[PBEsol] NbCu (#59): bulk modulus K = 174 GPa
[MACE-MPA-0 (machine-learned potential)] ScCo₃B (#221): bulk modulus K = 173 GPa
[optB88-vdW] Mg₃BN₃ (#123): bulk modulus K = 111 GPa
[MACE-MPA-0 (machine-learned potential)] LaNiRuSi₂ (#119): bulk modulus K = 116 GPa
[HISS] SnCdZnO₃ (#164): bulk modulus K = 147 GPa
[r2SCAN] Y₂O₃ (#167): bulk modulus K = 148 GPa [lab value: Y2O3 (Ia-3): bulk modulus = 146 GPa (powder, equation of state)]
[PET-MAD-S 1.6 (machine-learned potential)] SnSi₂CGe₂ (#44): bulk modulus K = 94 GPa
[PBEsol] NaLi2F3 (Immm): bulk modulus K = 55 GPa
[PBEsol] HfNb₃V₂N₆ (#156): bulk modulus K = 324 GPa
[PBEsol] HgHfF₆ (#148): bulk modulus K = 5 GPa
[PBEsol] AuAgF6 (R-3): bulk modulus K = 15 GPa
[PET-MAD-S 1.6 (machine-learned potential)] Ta3WO6 (R3): bulk modulus K = 234 GPa
[r2SCAN] RuAsO₄ (#109): bulk modulus K = 229 GPa
[PBEsol] ZrSi₂C₃ (#44): bulk modulus K = 187 GPa
[PET-OMat-S (machine-learned potential)] WMo₃N₄ (#35): bulk modulus K = 353 GPa
[MACE-MPA-0 (machine-learned potential)] Ni₃Cu₂Ge (#65): bulk modulus K = 164 GPa
[PBEsol] La₂RhSe (#123): bulk modulus K = 74 GPa
[PBEsol] YIn₂GaN₄ (#156): bulk modulus K = 135 GPa
[PBEsol] W₂VC₂Si (#38): bulk modulus K = 272 GPa
[MACE-MPA-0 (machine-learned potential)] Ta2VCo2Ru (C2/m): bulk modulus K = 241 GPa
[PBEsol] BaZn₃Ga (#107): bulk modulus K = 53 GPa
[PBEsol] B2AsSb (R3m): bulk modulus K = 119 GPa
[PBEsol] AlGa2PAs2 (I-4m2): bulk modulus K = 75 GPa
[PBEsol] Ca₂HgO₃ (#166): bulk modulus K = 90 GPa